Simulation summary

1. Lu-Ni-Pb compound LuNiPb2 (Cmcm): the learned potential PET-OMATPES, at its own relaxed structure and not DFT's volume after relaxation with a machine learning potential 22.52 Å^3/atom, ML-potential energy of formation for structures optimised with the same potential -0.215 eV per atom, MLIP energy above competing phases (MLIP-relaxed structures) 128 meV/atom
2. MnB2O4 (Pmna): the learned potential PET-OMATPES, at its own relaxed structure and not DFT's volume after relaxation with a machine learning potential 8.12 Å^3/atom, ML-potential energy of formation for structures optimised with the same potential -2.227 eV per atom, MLIP energy above competing phases (MLIP-relaxed structures) 209 meV/atom
3. Sr4Mn3O9 (Imm2): the learned potential PET-OMATPES, at its own relaxed structure and not DFT's volume after relaxation with a machine learning potential 13.17 Å^3/atom, ML-potential energy of formation for structures optimised with the same potential -2.649 eV per atom, MLIP energy above competing phases (MLIP-relaxed structures) 43 meV/atom
4. cesium calcium niobium oxide (CsCaNbO4) (I-4): the learned potential PET-MAD, at its own relaxed structure and not DFT's volume after relaxation with a machine learning potential 25.34 Å^3/atom, ML-potential energy of formation for structures optimised with the same potential -2.815 eV per atom, MLIP energy above competing phases (MLIP-relaxed structures) 92 meV/atom
5. Ta3Mn3BP2 (P-62m): the learned potential PET-OMATPES, at its own relaxed structure and not DFT's volume after relaxation with a machine learning potential 12.58 Å^3/atom, ML-potential energy of formation for structures optimised with the same potential -0.689 eV per atom, MLIP energy above competing phases (MLIP-relaxed structures) 47 meV/atom
6. Cu3S5 (P2/m): the learned potential PET-MAD, at its own relaxed structure and not DFT's volume after relaxation with a machine learning potential 17.57 Å^3/atom, ML-potential energy of formation for structures optimised with the same potential -0.119 eV per atom, MLIP energy above competing phases (MLIP-relaxed structures) 86 meV/atom
7. thallium lead copper oxide (TlPbCuO2) (P-1): the learned potential PET-MAD, at its own relaxed structure and not DFT's volume after relaxation with a machine learning potential 20.08 Å^3/atom, ML-potential energy of formation for structures optimised with the same potential -0.812 eV per atom, MLIP energy above competing phases (MLIP-relaxed structures) 43 meV/atom
8. copper molybdate (P4/n): the learned potential PET-MAD, at its own relaxed structure and not DFT's volume after relaxation with a machine learning potential 15.75 Å^3/atom, ML-potential energy of formation for structures optimised with the same potential -1.524 eV per atom, MLIP energy above competing phases (MLIP-relaxed structures) 87 meV/atom [lab value: CuMoO4 (P-1): volume = 12.68 Å³/atom (diffraction), formation enthalpy = -225 kcal/mol (298 K)]
9. Y-Fe-Ga compound Y2FeGa6 (Fm-3m): the learned potential PET-OMATPES, at its own relaxed structure and not DFT's volume after relaxation with a machine learning potential 18.06 Å^3/atom, ML-potential energy of formation for structures optimised with the same potential -0.556 eV per atom, MLIP energy above competing phases (MLIP-relaxed structures) 5 meV/atom
10. yttrium manganese vanadium oxide (YMnV2O6) (Pmc2_1): the learned potential PET-OMATPES, at its own relaxed structure and not DFT's volume after relaxation with a machine learning potential 10.58 Å^3/atom, ML-potential energy of formation for structures optimised with the same potential -2.835 eV per atom, MLIP energy above competing phases (MLIP-relaxed structures) 18 meV/atom
11. Pr-Mg-Bi compound PrMg3Bi4 (P-3m1): the learned potential PET-OMat, at its own relaxed structure and not DFT's volume after relaxation with a machine learning potential 31.13 Å^3/atom, ML-potential energy of formation for structures optimised with the same potential -0.302 eV per atom, MLIP energy above competing phases (MLIP-relaxed structures) 42 meV/atom
12. rubidium gallium oxide (RbGaO2) (Cmce): the learned potential PET-MAD, at its own relaxed structure and not DFT's volume after relaxation with a machine learning potential 17.42 Å^3/atom, ML-potential energy of formation for structures optimised with the same potential -2.005 eV per atom, MLIP energy above competing phases (MLIP-relaxed structures) 7 meV/atom
13. MgZrRu2 (Fm-3m): the learned potential PET-MAD, at its own relaxed structure and not DFT's volume after relaxation with a machine learning potential 16.08 Å^3/atom, ML-potential energy of formation for structures optimised with the same potential -0.370 eV per atom, MLIP energy above competing phases (MLIP-relaxed structures) 77 meV/atom
14. KBa2CuThSe5 (Cm): the learned potential PET-MAD, at its own relaxed structure and not DFT's volume after relaxation with a machine learning potential 30.52 Å^3/atom, ML-potential energy of formation for structures optimised with the same potential -1.822 eV per atom, MLIP energy above competing phases (MLIP-relaxed structures) 93 meV/atom
15. Tl2Cu2SiSe4 (C2): the learned potential PET-MAD, at its own relaxed structure and not DFT's volume after relaxation with a machine learning potential 23.37 Å^3/atom, ML-potential energy of formation for structures optimised with the same potential -0.417 eV per atom, MLIP energy above competing phases (MLIP-relaxed structures) 28 meV/atom
16. Tm-Ir-Cu compound Tm2Ir3Cu (R-3m): the learned potential PET-OMat, at its own relaxed structure and not DFT's volume after relaxation with a machine learning potential 17.26 Å^3/atom, ML-potential energy of formation for structures optimised with the same potential -0.700 eV per atom, MLIP energy above competing phases (MLIP-relaxed structures) 35 meV/atom
17. barium actinium silicide (Ba3Ac2Si3) (P6_3/mcm): the learned potential PET-MAD, at its own relaxed structure and not DFT's volume after relaxation with a machine learning potential 35.97 Å^3/atom, ML-potential energy of formation for structures optimised with the same potential -0.395 eV per atom, MLIP energy above competing phases (MLIP-relaxed structures) 129 meV/atom
18. strontium cobalt oxide (Sr4Co3O9) (P1): the learned potential PET-OMATPES, at its own relaxed structure and not DFT's volume after relaxation with a machine learning potential 12.76 Å^3/atom, ML-potential energy of formation for structures optimised with the same potential -2.188 eV per atom, MLIP energy above competing phases (MLIP-relaxed structures) -3 meV/atom
19. ScBe2C2 (P-3m1): the learned potential PET-MAD, at its own relaxed structure and not DFT's volume after relaxation with a machine learning potential 9.14 Å^3/atom, ML-potential energy of formation for structures optimised with the same potential -0.336 eV per atom, MLIP energy above competing phases (MLIP-relaxed structures) 121 meV/atom
20. barium manganese ruthenium oxide (BaMnRuO6) (Imma): the learned potential PET-OMATPES, at its own relaxed structure and not DFT's volume after relaxation with a machine learning potential 13.19 Å^3/atom, ML-potential energy of formation for structures optimised with the same potential -1.800 eV per atom, MLIP energy above competing phases (MLIP-relaxed structures) 79 meV/atom
21. magnesium indium tin nitride (Mg2InSn2N5) (Cm): the learned potential PET-MAD, at its own relaxed structure and not DFT's volume after relaxation with a machine learning potential 11.46 Å^3/atom, ML-potential energy of formation for structures optimised with the same potential -0.310 eV per atom, MLIP energy above competing phases (MLIP-relaxed structures) 110 meV/atom
22. Pd-Pt-Cu-Al compound PdPtCuAl (P4/nmm): the learned potential PET-MAD, at its own relaxed structure and not DFT's volume after relaxation with a machine learning potential 13.67 Å^3/atom, ML-potential energy of formation for structures optimised with the same potential -0.689 eV per atom, MLIP energy above competing phases (MLIP-relaxed structures) 16 meV/atom
23. manganese palladium oxide (MnPd2O6) (P2/m): the learned potential PET-OMATPES, at its own relaxed structure and not DFT's volume after relaxation with a machine learning potential 10.89 Å^3/atom, ML-potential energy of formation for structures optimised with the same potential -0.916 eV per atom, MLIP energy above competing phases (MLIP-relaxed structures) 27 meV/atom